Crystal; Symmetry; System; Method; Remark; Result; observed
molybdenum diselenide; -; nanosheet, bilayer, 180° twist, Se on top of Se; rev-vdW-DF2; -; electron affinity 4.13 eV; -
Mo1 S1 Te1; P6_3mc; -; PBE+D3(BJ); -; static dielectric constant 17.7; -
Cd1 Hg1 S3 Zn1; P3m1; -; TASK; -; calculated band gap E_g 1.81 eV; -
Al1 Ga1 O6 Sc2; R3; -; PBE; doubtful; hole eff. mass (directional harmonic avg.) 1.325 m_0; -
In2Ga2Sb3As; Cm; 1 + 1 superlattice; MACE-MPA-0+D3(BJ) (machine-learned potential); -; E_form -0.11 eV per atom; -
Ag2 Bi1 Li4 Sb1; P-4m2; superlattice with 3/3 periodicity; r2SCAN; doubtful: the gap is so narrow that the bands may be crossed or inverted; calculated band gap E_g 0.03 eV; -
BiSbSeTe2; -; sheet, two layers, parallel, Te over Se; PBE+D3(BJ); -; interlayer binding energy of the bilayer 0.433 J/m2; -
Mo1 S4 W1; P-6m2; -; HSE06@PBE; -; calculated band gap E_g 1.29 eV; Mo1 S4 W1 (alloy, P63/mmc): band gap = 1.4 eV (photoluminescence at ambient conditions)
Fe1 Ni1 Pd1 Pt1; Pmmm; -; PBE; -; "cell length a 3.664 Å; lattice constant b 3.846 Å; lattice constant c 3.870 Å; density 12.67 g cm⁻³; mean nearest-neighbour (NN) spacing 2.656 Å; Pt–neighbour distance averaged over the 12 closest atoms 2.683 Å"; -
LaYO3; P3m1; -; MACE-MPA-0 (machine-learned potential); -; mean atomic volume 15.3 Å³/atom; -
Br1 Cd2 Cl1 H2 O2; P3m1; superlattice with 2/2 periodicity; PBE; -; electron effective mass m* 0.28 m_0; -
vanadium disulfide; -; nanosheet; SevenNet-0 (machine-learned potential); doubtful: it includes the strain energy of another functional's geometry; E_form -0.84 eV per atom; -
Mo3 Nb2 W3; R-3m; superlattice with 2/2 periodicity; r2SCAN; -; electronic density of states near the Fermi level (within about 0.4 eV) 0.433 states/eV per atom; -
As1 Ni2 P1; P-6m2; -; r2SCAN; -; electronic density of states near the Fermi level (within about 0.4 eV) 0.454 states/eV per atom; -
chromium nitride; P6_3/mmc; -; vdW-DF; -; electronic density of states near the Fermi level (within about 0.4 eV) 0.598 states/eV per atom; -
TaWN2; P3m1; -; LDA; -; electronic density of states near the Fermi level (within about 0.4 eV) 0.626 states/eV per atom; -